First-principles data

formula, space group, system, theory, volume [Å³ per atom], expt.
tetragonal SrCaPt4Sb4, P4mm, (001) plane strained biaxially by +1.5%, r²SCAN, 23.3, -
Y6ScInN8, P2/m, -, HSE06, 13.8, -
trigonal PbZn2SeTe2, P3m1, pressurized to 2 GPa, vdW-DF3-opt2, 29.8, -
orthorhombic SrSnO3, Imma, pressurized to 5 GPa, HSE06, 12.9, SrSnO3 (Pnma) at ambient pressure: volume = 13.07 Å³/atom (diffraction)
tetragonal Fe4PdAl5, P4/mmm, -, MACE-MPA-0 (machine-learned potential), 12.2, -
tetragonal Cs2ScI5, P4/mmm, -, PBEsol, 47.7, -
hexagonal Zr4HfSiN2, P-6m2, (0001) plane strained biaxially by +1.2%, PBEsol, 16.5, -
hexagonal Ag6InSn, P-6m2, -, PET-OMAD-S (machine-learned potential), 17.9, -
Mg4Zn3O7, R-3m, R-3m order with 43% unlike pairs, BLYP, 10.2, -
AuBe5-type UNi5, -, (111) plane strained biaxially by +1.5%, PET-OMat-S (machine-learned potential), 13.1, -
rhombohedral InGa4N2As3, R3m, -, r²SCAN, 19.0, -
tetragonal Mg2SiO4, I-42d, -, SevenNet-l3i5 (machine-learned potential), 11.6, Mg2SiO4 (Pnma): volume = 10.37 Å³/atom (diffraction)
rhombohedral HgIn4Sb4Te, R3m, -, SOGGA, 34.3, -
orthorhombic W2ZrPd4Ge2Si2, Immm, -, HSE06, 15.4, -
hexagonal HfCo6Ge6, P6/mmm, (10-10) plane strained biaxially by +1.6%, r²SCAN, 13.1, -
orthorhombic BaFe2Ga5, Immm, -, r²SCAN, 19.2, -
rhombohedral Ta5C3P2, R-3m, -, PET-OMat-S (machine-learned potential), 13.1, -
SrLaFe2O5, P4/mmm, -, r²SCAN, 13.0, -
PbHgSe2, P4/mmm, -, MACE-MPA-0 (machine-learned potential), 27.9, -
hexagonal Sc3Ni2Ag3, P-62m, -, SevenNet-l3i5 (machine-learned potential), 17.7, -
Rh2Al3In3, Pmc21, at 6 GPa, PET-OMat-S (machine-learned potential), 17.7, -
Mg2SnCdSe4, C2/m, -, PET-MAD-S 1.6 (machine-learned potential), 22.9, -
rhombohedral RhCu5, R32, -, PET-OMat-S (machine-learned potential), 12.3, -
monoclinic InGaAlSb3, Cm, "ε_[001] = -3%, uniaxial", PBEsol, 30.3, -
PbRu2S6, P-31m, -, r²SCAN, 18.9, -
ZrSe3, P21/m, -, r2SCAN+D3(BJ), 24.0, volume = 23.89 Å³/atom (diffraction)
orthorhombic Sn3S, Pmm2, -, r²SCAN, 27.1, -
orthorhombic K2BaIrO5, Immm, -, MACE-MPA-0 (machine-learned potential), 16.8, -
tetragonal W2RuAg, P4/mmm, -, SCAN, 15.0, -
SiGeS4, I-4, -2% biaxial strain in the (100) plane, SevenNet-l3i5 (machine-learned potential), 23.6, -
monoclinic GeIBr2, C2/m, pressurized to 2 GPa, PET-OMAD-S+D3(BJ) (machine-learned potential), 29.9, -
hexagonal KAt, P6_3/mmc, -, PBEsol, 58.2, -